Calculated properties

* Mg2ZrHfO6 (P4/mmm): SevenNet-l3i5 (machine-learned potential) bulk modulus B0 161 GPa
* rock-salt LaN: DFT (PBE) bulk modulus B0 123 GPa; vs measured: bulk modulus 135.5 GPa (powder, high-pressure XRD)
* Al4P2AsSb (R3m): DFT (PBE) bulk modulus B0 67 GPa
* Te-I: revPBE+D3(BJ) bulk modulus B0 45 GPa; vs measured: bulk modulus 23.02 GPa (hexagonal)
* fcc Fe (Fm-3m): DFT (PBE) (remark: not the ground state) bulk modulus B0 214 GPa; vs measured: bulk modulus 127 GPa (fcc, zero-pressure term of linear pressure fit, synchrotron X-ray diffraction)
* CeB6 (Pm-3m): DFT-LDA bulk modulus B0 188 GPa; vs measured: bulk modulus 191 GPa (from measured elastic constants)
* Si2SnGe (P-4m2): MACE-MPA-0 (machine-learned potential) bulk modulus B0 70 GPa
* In6P5As (P3m1, trigonal): MACE-MPA-0 (machine-learned potential) bulk modulus B0 66 GPa
* Hg3Sb2P4 (P-43m, cubic): MACE-MPA-0 (machine-learned potential) bulk modulus B0 46 GPa
* NiRu (P4/mmm, tetragonal): DFT (PBEsol) bulk modulus B0 287 GPa
* Au2PdIn (P3m1): SevenNet-l3i5 (machine-learned potential) bulk modulus B0 95 GPa
* rock-salt LaP (Fm-3m, cubic): DFT (PBEsol) bulk modulus B0 78 GPa; vs measured: bulk modulus 67 GPa
* B1 ZrC: DFT-LDA bulk modulus B0 249 GPa; vs measured: bulk modulus 227.9 GPa (NaCl type)
* Cu3Au-type Ag3In: SevenNet-l3i5 (machine-learned potential) bulk modulus B0 78 GPa
* tetragonal WO3 (P4/nmm, tetragonal): DFT (PBE) bulk modulus B0 156 GPa; vs measured: WO3 (P21/c): bulk modulus 27 GPa
* CoNiSi2Sb2 (R3m, rhombohedral): MACE-MPA-0 (machine-learned potential) bulk modulus B0 118 GPa
* HfZrN2 (P4/mmm): PET-OMAD-S (machine-learned potential) bulk modulus B0 255 GPa
* NaCu3HfSe4 (P-43m, cubic): MACE-MPA-0 (machine-learned potential) bulk modulus B0 42 GPa
* TiSiN2O (Cc, monoclinic): SevenNet-l3i5 (machine-learned potential) bulk modulus B0 116 GPa
* AgFeMn2O6 (R3): SevenNet-l3i5 (machine-learned potential) bulk modulus B0 142 GPa
* GaP: MACE-MPA-0+D3(BJ) (machine-learned potential) bulk modulus B0 83 GPa; vs measured: bulk modulus 88.2 GPa (zincblende, ultrasonic)
* GaSb, on the lattice of AlSb: DFT (PBE) bulk modulus B0 43 GPa; vs measured: unstrained GaSb (4-coordinated, F-43m): bulk modulus 56.1 GPa
* MnFe2Pd3 (P2/m): PET-OMat-S (machine-learned potential) bulk modulus B0 133 GPa
* rock-salt HfN: MS2 bulk modulus B0 294 GPa; vs measured: bulk modulus 260 GPa
* CdZn2Te3 (Imm2): MACE-MPA-0 (machine-learned potential) bulk modulus B0 42 GPa
* MnFe4Co3 (Pm, monoclinic): MEAM (force field) bulk modulus B0 173 GPa
* HfZrGe2O8 (Cm): MACE-MPA-0 (machine-learned potential) bulk modulus B0 158 GPa
* Zn4SnGeSi2N8 (P1, triclinic): PET-OMat-S (machine-learned potential) bulk modulus B0 161 GPa
* Co (Fm-3m, cubic): r2SCAN meta-GGA bulk modulus B0 210 GPa; vs measured: bulk modulus 182 GPa (300 K)
* Mg2PdAl (F-43m, cubic): PET-MAD-S 1.6 (machine-learned potential) bulk modulus B0 80 GPa
* Y4PSe3 (Pm-3m, cubic), on the lattice of Y4PTe3: DFT (PBE) bulk modulus B0 38 GPa
* Nb4ZrN5 (R-3m, rhombohedral): PET-OMat-S (machine-learned potential) bulk modulus B0 264 GPa